According to PBEsol, MoGe (space group Cmcm) has a density of states within about 0.2 eV of the Fermi level of 0.579 states/eV per atom, a mean Fermi velocity of 3.573 10⁵ m/s, a Drude plasma energy (mean over directions) of 3.951 eV and a resistivity times mean free path, ρλ (mean over directions) of 13.77 10⁻¹⁶ Ω m².

At the LDA level, TaAu5 (space group C2/m) (biaxially strained by -1.5% in the (001) plane) shows a density of states within about 0.2 eV of the Fermi level of 0.457 states/eV per atom and a mean in-plane stress, positive in tension of -3.376 GPa.

At the HSEsol level, ZrNbMo4 (space group P-3m1) shows a density of states within about 0.2 eV of the Fermi level of 0.548 states/eV per atom, a shear modulus (Hill average) of 78.81 GPa, a Young's modulus (Hill average) of 212.2 GPa, an elastic constant C11 of 357.4 GPa, an elastic constant C12 of 163.5 GPa and an elastic constant C13 of 198.7 GPa.

According to HISS, Ti4ZnCoN2 (space group Amm2) (biaxially strained by -1.2% in the (010) plane) has a density of states within about 0.2 eV of the Fermi level of 0.397 states/eV per atom, an energy relative to the unstrained cell of 4.867 meV/atom and a mean in-plane stress, positive in tension of -5.777 GPa.

At the HSE06+D3(BJ) level, Zr3SeTe5 (space group P3m1) (biaxially strained by -1.6% in the (0001) plane) shows a density of states within about 0.2 eV of the Fermi level of 0.214 states/eV per atom, an energy relative to the unstrained cell of 4.696 meV/atom and a mean in-plane stress, positive in tension of -1.572 GPa.

According to HSE12s, HfRhSi2 (space group Pmn21) (on the lattice of HfNiSi2) has a density of states within about 0.2 eV of the Fermi level of 0.264 states/eV per atom.

At the HSE06 level, Hf4AsGeN2 (space group P-6m2) (at the lattice parameters of Hf4AuGeN2) shows a density of states within about 0.2 eV of the Fermi level of 0.294 states/eV per atom.

According to LAK, scandium monoxide (ScO) (space group P63/mmc) has a density of states within about 0.2 eV of the Fermi level of 0.335 states/eV per atom.

At the vdW-DF-cx level, ZrAgPdAu (space group Pmmm) shows a density of states within about 0.2 eV of the Fermi level of 0.744 states/eV per atom and a mean Fermi velocity of 4.298 10⁵ m/s.

At the HSE06 level, NbNi6Ga (space group P-6m2) shows a density of states within about 0.2 eV of the Fermi level of 0.288 states/eV per atom.

According to HSE06, Ni2PdS4 (space group Cmmm) (at a pressure of 3 GPa) has a density of states within about 0.2 eV of the Fermi level of 0.372 states/eV per atom.

According to r2SCAN, AgGa2Ge (space group P4/mmm) (remark: doubtful: it relaxed to a cell whose proportions differ from the given one's by over 8%) has a density of states within about 0.2 eV of the Fermi level of 0.326 states/eV per atom, a mean Fermi velocity of 12.18 10⁵ m/s, a shear modulus (Hill average) of 4.49 GPa, a Young's modulus (Hill average) of 13.19 GPa, an elastic constant C11 of 80.79 GPa and an elastic constant C12 of 69.20 GPa.

At the LDA level, ZrMg2Ga (space group I4/mmm) shows a density of states within about 0.2 eV of the Fermi level of 0.972 states/eV per atom and a mean Fermi velocity of 3.363 10⁵ m/s.

At the LAK level, TaIrRhZn (space group I-4m2) shows a density of states within about 0.2 eV of the Fermi level of 0.261 states/eV per atom and a mean Fermi velocity of 7.516 10⁵ m/s.

According to r2SCAN, Heusler MnCo2Ge (-4.5% biaxial strain parallel to (001), zero out-of-plane strain) has a density of states within about 0.2 eV of the Fermi level of 0.266 states/eV per atom, a mean Fermi velocity of 5.993 10⁵ m/s, a spin polarisation near the Fermi level of 96.06 %, a largest spin moment on one atom of 3.102 μB, an energy relative to the unstrained cell of 78.26 meV/atom and a mean in-plane stress, positive in tension of -27.16 GPa. In the lab, unstrained MnCo2Ge (Fm-3m) shows an ordered moment of 3.25 μB (for Mn, XMCD).

According to HSE06, chi-WCo3 (biaxially strained by +1.5% in the (10-10) plane) has a density of states within about 0.2 eV of the Fermi level of 0.410 states/eV per atom, a spin polarisation near the Fermi level of 57.54 % and a largest spin moment on one atom of 1.499 μB.